{"compound": "Mn₈N", "space_group": "Fm3̄m, no. 225", "method": "hybrid DFT (HSE06)", "theoretical electronic band gap [eV]": 0.0}
{"compound": "NiSi", "space_group": "C2/m, no. 12", "method": "DFT (PBEsol)", "DOS within ~0.2 eV of EF [states/eV per atom]": 0.401, "average Fermi velocity [10⁵ m/s]": 7.679, "directionally averaged bare plasma frequency [eV]": 7.343, "⟨ρλ⟩ (orientational average) [10⁻¹⁶ Ω m²]": 7.416, "experimental value": "NiSi (Pnma): plasma energy = 3.8 eV (Drude fit to optical constants)"}
{"compound": "GaAl₃P₂NAs", "space_group": "Pm, no. 6", "method": "PET-OMAD-S (machine-learned potential)", "highest Γ-point phonon frequency of the simulation cell [cm^-1]": 603.1, "ΔE_mix vs. Pm GaAl₃N₃As and Pm GaAl₃P₃As [meV atom⁻¹]": 99.26}
{"compound": "MgIn2SnN4", "space_group": "I-42m", "method": "DFT (PBEsol)", "enthalpy of formation [eV/atom]": -0.2}
{"compound": "ilmenite CdSnO3", "space_group": "R-3", "system": "+1.2% biaxial strain in the (10-10) plane", "method": "DFT (PBEsol)", "strain energy per atom [meV atom⁻¹]": 2.302, "mean in-plane stress (negative in compression) [GPa]": 2.342}
{"compound": "CdZn₄S₂Te₃", "space_group": "R3m, no. 160", "system": "+1.6% biaxial strain in the (10-10) plane", "method": "MACE-MPA-0+D3(BJ) (machine-learned potential)", "remark": "without LO-TO splitting", "top zone-centre optical mode [cm^-1]": 289}
{"compound": "Ca₂CdTe₂S", "space_group": "Immm, no. 71", "method": "optB88-vdW", "V/N [A^3/atom]": 28}
{"compound": "ZrMnAu₄", "space_group": "C2/m, no. 12", "method": "hybrid DFT (HSE06)", "enthalpy of formation [eV/atom]": -0.5}
{"compound": "Ag₂CuIn", "space_group": "Pmmm, no. 47", "method": "PET-OMat-S (machine-learned potential)", "remark": "doubtful", "compression modulus [GPa]": 89}
{"compound": "Y₂O", "space_group": "P6₃mc, no. 186", "method": "DFT (PBEsol)", "DOS within ~0.2 eV of EF [states/eV per atom]": 0.869}
{"compound": "Pd₅Sn₇", "space_group": "I4mm, no. 107", "method": "DFT (r2SCAN)", "V/N [A^3/atom]": 21}
{"compound": "InAl₃SbAs₃", "space_group": "P3m1, no. 156", "method": "hybrid DFT (HSE06)", "theoretical Eg (direct) [eV]": 1.186}
{"compound": "hexagonal GaTe", "space_group": "P6₃/mmc, no. 194", "system": "+2.4% uniaxial strain along [1-100], other dimensions held", "method": "rVV10", "theoretical electronic band gap [eV]": 0.0, "experimental value": "GaTe (P63/mmc): smallest direct gap = 1.45 eV (film, optical transmission)"}
{"compound": "TaSnSe2", "space_group": "P-6m2", "method": "DFT (r2SCAN)", "lowest optical-branch frequency at the BZ center (negative for an imaginary mode) [cm^-1]": 32.03}
{"compound": "Hf₂PtNiGe₂", "space_group": "R3m, no. 160", "method": "SCAN+rVV10", "V/N [A^3/atom]": 17}
{"compound": "In₅PBi₂Sb₂", "space_group": "R3m, no. 160", "method": "MACE-MPA-0 (machine-learned potential)", "elastic stiffness c44 [GPa]": 10.94, "Poisson's ratio from the Hill-averaged bulk and shear moduli": 0.353, "speed of sound (longitudinal, polycrystalline) [km/s]": 3.106, "transverse wave speed cT in a polycrystalline solid [km/s]": 1.481, "elastic Debye temperature θD [K]": 151.3}
{"compound": "SrAg₅", "space_group": "P6/mmm, no. 191", "system": "-1.5% biaxial strain in the (11-20) plane", "method": "hybrid DFT (HSE06)", "V/N [A^3/atom]": 22, "experimental value": "unstrained SrAg5 (P6/mmm): volume = 21.29 Å³/atom (diffraction)"}
{"compound": "CaAuAs", "space_group": "P-6m2", "method": "DFT (r2SCAN)", "remark": "without LO-TO splitting", "top zone-centre optical mode [cm^-1]": 184}
{"compound": "W₂Ru", "space_group": "Cmmm, no. 65", "method": "MACE-MPA-0 (machine-learned potential)", "remark": "without LO-TO splitting", "top zone-centre optical mode [cm^-1]": 177}
{"compound": "BaCuGe₃", "space_group": "I4mm, no. 107", "method": "DFT-LDA", "enthalpy of formation [eV/atom]": -0.4}
{"compound": "L12 TaCo3", "space_group": "Pm-3m", "system": "+2.4% biaxial strain in the (111) plane", "method": "LAK", "DOS within ~0.2 eV of EF [states/eV per atom]": 0.667, "average Fermi velocity [10⁵ m/s]": 2.755, "strain energy per atom [meV atom⁻¹]": 22.59, "mean in-plane stress (negative in compression) [GPa]": 11.77}
{"compound": "SnGe₅N₈", "space_group": "F4̄3m, no. 216", "system": "+0.8% biaxial strain in the (001) plane", "method": "DFT-LDA", "strain energy per atom [meV atom⁻¹]": 1.425, "mean in-plane stress (negative in compression) [GPa]": 2.796}
{"compound": "InLaPt2Al2", "space_group": "P-3m1", "method": "DFT (r2SCAN)", "lowest optical-branch frequency at the BZ center (negative for an imaginary mode) [cm^-1]": 61.87}
{"compound": "Ta₂WMoC₂", "space_group": "Pm, no. 6", "method": "DFT (r2SCAN)", "cell parameter a [Å]": 4.771, "lattice constant b [Å]": 3.086, "unit-cell parameter c [Å]": 5.339, "density [g/cm³]": 14.06, "nearest-neighbor distance averaged over all atoms [Å]": 2.136, "conventional-cell β [degrees]": 90.28}
{"compound": "alpha-VIr", "space_group": "Cmmm", "method": "hybrid DFT (HSE06)", "DOS within ~0.2 eV of EF [states/eV per atom]": 0.163, "average Fermi velocity [10⁵ m/s]": 5.064}
{"compound": "Ti₂Ni₂InSb", "space_group": "I4̄2d, no. 122", "method": "PET-OMat-S (machine-learned potential)", "V/N [A^3/atom]": 18}
{"compound": "Al2NP", "space_group": "P3m1", "system": "-1% biaxial strain in the (0001) plane", "method": "BLYP", "V/N [A^3/atom]": 16}
{"compound": "Ca₃Zn₂Ga", "space_group": "P4/mmm, no. 123", "system": "-0.5% biaxial strain in the (100) plane", "method": "DFT (PBEsol)", "lowest optical-branch frequency at the BZ center (negative for an imaginary mode) [cm^-1]": 86.37}
{"compound": "Cs3Li2Br5", "space_group": "Imm2", "method": "DFT (r2SCAN)", "remark": "without LO-TO splitting", "top zone-centre optical mode [cm^-1]": 362}
{"compound": "Si₅C", "space_group": "I4̄m2, no. 119", "system": "+0.75% biaxial strain in the (001) plane", "method": "GFN1-xTB (tight binding)", "V/N [A^3/atom]": 18}
{"compound": "In₈P₇As", "space_group": "F4̄3m, no. 216", "method": "AM05", "remark": "doubtful: it includes the strain energy of another functional's geometry", "enthalpy of formation [eV/atom]": -0.2}
{"compound": "M-type LuTaO₄", "system": "-0.5% uniaxial strain along [001]", "method": "DFT (PBEsol)", "remark": "without LO-TO splitting", "top zone-centre optical mode [cm^-1]": 811}